First-principles data

Within DFT (r2SCAN), Fe2Pd6B (space group Fm-3m) is found to have a largest atomic moment of 3.59 μB, a magnetisation of 0.00 T, a size of the spin polarisation at Fermi level of 0.00 % and a lead of parallel spins over the best other order of -94 meV per magnetic atom.
SmAg7Mn7ScF48 (space group P1) was studied in DFT (r2SCAN), where its density equals 4.43 g/cm³ and its energy above competing phases equals 28 meV/atom.
Within DFT (r2SCAN), NbSi2P4 (space group P63/mmc) is found to have a net moment of 0.09 μB/atom.
Within DFT (r2SCAN), ilmenite-type zinc metagermanate (space group R-3) is found to have an energy of formation of -1.75 eV/atom.
Within DFT (r2SCAN), TiV2N3 (space group Immm) is found to have an energy of formation of -1.50 eV/atom.
Within DFT (r2SCAN), Hf4Pt4InSn3 (space group P-43m) is found to have a shear modulus of 56 GPa and a Young's modulus of 150 GPa.
CaCo7Al16O32 (space group P-43m) was studied in r2SCAN+U, where its bulk modulus equals 206 GPa.
Within DFT (r2SCAN), CdSb2O4 (space group P42/mbc) is found to have a volume of 17.8 Å³/atom.
Ba4CaLaFe6O16 (space group P4/mmm) was studied in r2SCAN+U, where its Debye mean of the sound speeds equals 3.91 km/s, its highest sound speed in any direction equals 7.29 km/s, its lowest sound speed in any direction equals 2.76 km/s, its acoustic impedance of a polycrystal equals 38.2 MRayl and its least lattice thermal conductivity at 300 K by Cahill's model equals 1.13 W/(m K).
Within DFT (r2SCAN), LaCu2Al10 (113) (space group Fmmm) is found to have a surface energy of 1.01 J/m2.
Within an optimally tuned hybrid with spin-orbit coupling, Cu2ZnSiSe2S2 (space group C2) is found to have a computed band gap of 2.28 eV.
NaYTe2 (space group R-3m) was studied in r2SCAN+rVV10, where its density equals 4.89 g/cm³ and its energy above competing phases equals -110 meV/atom.
ZrTaN2 (10-13) (space group P63/mmc) was studied in DFT (r2SCAN), where its surface energy equals 1.80 J/m2.
Within DFT (r2SCAN), AlIrO4 (010) (space group Cmmm) is found to have a work function of 6.55 eV.
Mg6Cr2RhV9O24 (space group C2/m) was studied in DFT (r2SCAN), where its volume equals 10.6 Å³/atom.
Within DFT (r2SCAN), KCuC2 (space group P4/mmm) is found to have a volume of 22.3 Å³/atom. In experiments on KCuC2 (P42/mmc), the volume is 22.92 Å³/atom (diffraction).
Within r2SCAN+U, CuMnAsO4 (space group Cmcm) is found to have a density of 5.22 g/cm³.
zeta-Fe2N-type tungsten semicarbide was studied in DFT (r2SCAN), where its volume equals 12.4 Å³/atom.
Within DFT (r2SCAN), ordered Ta1.5Nb0.5Ni (space group Fmm2) is found to have a shear modulus of 90 GPa and a Young's modulus of 238 GPa.
Mg3BeGa5 (space group P321) was studied in DFT (r2SCAN), where its volume equals 17.2 Å³/atom.
Within r2SCAN+rVV10, Ca8(OH)14Te·H2O (space group P1) is found to have a bulk modulus of 24 GPa.
Within DFT (r2SCAN), rock-salt terbium monophosphide is found to have an energy of formation of -1.88 eV/atom.
Within r2SCAN+rVV10, BaAl2Si3S10 (space group P4/mcc) is found to have a bulk modulus of 21 GPa.
Tm2V2O7 (space group Fd-3m) was studied in r2SCAN+U, where its shear modulus equals 105 GPa and its Young's modulus equals 272 GPa.
Within r2SCAN+U, Sr7Co16RhO32 (space group Pm) is found to have a density of 5.87 g/cm³.
CaCuGa (space group Pnma) was studied in DFT (r2SCAN), where its shear modulus equals 31 GPa and its Young's modulus equals 79 GPa.
Within hybrid DFT (HSE06), uranyl sulphate (space group P-1) is found to have a computed least direct gap of 4.24 eV.
PbMgMo3O12 (space group P21/c) was studied in hybrid DFT (HSE06), where its computed band gap equals 3.72 eV.
CsSc3Zr4N8 (space group R-3m) was studied in r2SCAN+rVV10, where its elongation of the equilibrium shape equals 1, its share of the equilibrium shape on its main form of face equals 78 %, its formation energy of a 5 nm particle equals -1.811 eV per atom and its sphericity of the equilibrium shape equals 0.51.
Within HSEsol, Ag8Zn15Al8Sn2Te31 (space group P1) is found to have a density of 5.53 g/cm³ and an energy above competing phases of 56 meV/atom.
Within DFT (r2SCAN), PbZr3O8 (space group I-42m) is found to have a density of 7.18 g/cm³, an energy above competing phases of 45 meV/atom and a cohesive energy of 6.55 eV/atom.
Within DFT (r2SCAN), Fe7N2 (space group C2221) is found to have a shear modulus of 63 GPa and a Young's modulus of 167 GPa.